Calculated properties

Cs2HgTe2 (I4/mmm, tetragonal) | r2SCAN | volume 57.5 Å³/atom
Cs2Al[B(OH)4](OH)4 (P4/n, tetragonal) | r2SCAN | net magnetic moment μ 0.00 Bohr magnetons per atom
Ba5Mg30P7 (P4/mmm) | r2SCAN | net magnetic moment μ 0.00 Bohr magnetons per atom
Rb2Th2P3F (R-3m, rhombohedral) | an optimally tuned hybrid (PBE-based, with a spin-orbit correction) | computed difference between the minimum direct gap and the fundamental gap with the optimally tuned hybrid functional 0.00 eV
zircon-type ThGeO4 | HSE06 | volume 14.3 Å³/atom; vs measured: volume 14.24 Å³/atom (diffraction)
YCd3 (Fm-3m, cubic) | r2SCAN | bulk resistivity at room temperature 14.4 uOhm cm
MgBe3Ge2O8 (P3) | r2SCAN+rVV10 | frequency of the lowest-lying optic mode at the zone centre -49 1/cm | ω_max(Γ) with LO–TO splitting 1072 1/cm
ThZnGe (P6_3/mmc, hexagonal) | r2SCAN | volume 21.6 Å³/atom
KBa4Nb3S12 (P-1, triclinic) | r2SCAN+rVV10 | ΔEf -1.72 eV per atom
ZnAl2Te4 (I-4, tetragonal) | HSE06 | computed min. direct gap 2.57 eV
Th2ReTcAl2 (C2/m) | r2SCAN+rVV10 | ΔEf -0.33 eV per atom
double perovskite Pb2MgTeO6 (Fm-3m, cubic) | a calculation of effective masses (r2SCAN on HSE06's structure, without spin-orbit coupling) | effective hole mass mh* along the direction of smallest mass 1.03 m_e | hole effective mass in the heaviest direction 1.03 m_e | splitting between the top two valence bands at the VBM 0.06 eV | minimum CB to CB+1 separation ΔE_min around the CBM 1.85 eV | smallest energy separation to the next band among states near the valence band maximum 0.00 eV
NbO2(ClO2) (Ima2) | r2SCAN+rVV10 | volume 14.5 Å³/atom
CoSn2 (I4/mcm) | r2SCAN | net magnetic moment μ 0.00 Bohr magnetons per atom
CsIBr2 (Cmcm) | r2SCAN+rVV10 | net magnetic moment μ 0.00 Bohr magnetons per atom
Y2Ga3Ge3 (Amm2, orthorhombic) | r2SCAN+rVV10 | net magnetic moment μ 0.00 Bohr magnetons per atom